Simulation summary

PET-MAD-S 1.6 (machine-learned potential) gives NiAs-type NbS an average volume per atom of 15.7 Å³ per atom. In experiments on it, the volume is 15.42 Å³/atom (diffraction).

DFT-r2SCAN gives Pd5CdAs in P4/mmm a formation energy per atom of -0.42 eV/atom.

DFT-PBEsol gives Mg$_{2}$PdO$_{4}$ in Cmmm a transverse wave speed c$_{T}$ in a polycrystalline solid of 3.893 km/s and a Debye temperature from elastic constants of 579.8 K.

PBEsol+D3(BJ) gives MgZnTe2 in P-4m2 (-1.2% uniaxial strain along [001]) a strain energy of 0.417 meV/atom and a uniaxial stress σ (positive in tension) of -0.365 GPa.